| compound | symmetry | case | functional | remark | calculated VBM–CBM gap [eV] | expt. |
|---|---|---|---|---|---|---|
| Ga₃As₂Sb (100) | C2, monoclinic | thickness t = 18.5 Å | PW91 | - | 0.69 | - |
| ilmenite-type NbNaO₃ (10-11) | - | thickness t = 17.9 Å | DFT-r2SCAN | - | 4.27 | bulk NbNaO3 (Pbcm): band gap 3.4 eV (approximate typical value) |
| ordered BeBr₀.₅Cl₁.₅ | Cm, monoclinic | - | DFT-HSE06 | - | 7.33 | - |
| intermetallic AuIn₂Sn₂ | C2/m, monoclinic | - | revPBE | - | 0.00 | - |
| intermetallic CoAg (11-20) | P-6m2, hexagonal | thickness t = 9.2 Å | optB88-vdW | - | 0.00 | - |
| AlB₂N₃ (100) | Imm2, orthorhombic | thickness t = 5.5 Å | LAK | - | 3.18 | - |
| Na3As-type Na₃Sb (10-10) | - | thickness t = 9.2 Å | revTPSS | - | 0.00 | Na3Sb (hexagonal, Na3As type, P63/mmc): band gap 1.1 eV (n-type) |
| half-Heusler FeTaSb (110) | F-43m, cubic | thickness t = 18.9 Å | DFT-r2SCAN | doubtful | 0.00 | bulk FeTaSb (F-43m): band gap 0.53 eV (room-temperature FTIR reflectance) |
| copper arsenide (Cu₂As) | P4/nmm, tetragonal | (001) face, thickness t = 11.9 Å | DFT (LDA) | - | 0.00 | - |
| Y₂SiGeO₇ | Cm, monoclinic | - | WC | - | 4.49 | - |
| Nb2O5 | Pmmn | (010) surface, 12.8 Å film | DFT-PBEsol | - | 1.23 | bulk Nb2O5 (U3O8 type): band gap 3.3 eV |
| InAl4N5 | C2/m | - | DFT-PBEsol | - | 2.85 | Al0.8In0.2N (alloy, P63mc): band gap 4.44 eV (film, in the basal plane, 300 K, spectroscopic ellipsometry) |
| ZnCd₄MgSe₃S₃ | Pm, monoclinic | - | DFT (LDA) | - | 0.97 | - |
| ordered Mg₀.₂₅Zn₀.₇₅O | Amm2, orthorhombic | - | SCAN | - | 1.71 | Mg0.25Zn0.75O (alloy, P63mc): band gap 3.83 eV (film, optical absorption) |
| CsICl2 | R-3m | (11-20) surface, 9.0 Å film | HSE06@PBE | - | 3.18 | - |
| intermetallic CoAuIn₂Al₂ (11-20) | R-3m, rhombohedral | thickness t = 8.4 Å | DFT-PBE | - | 0.00 | - |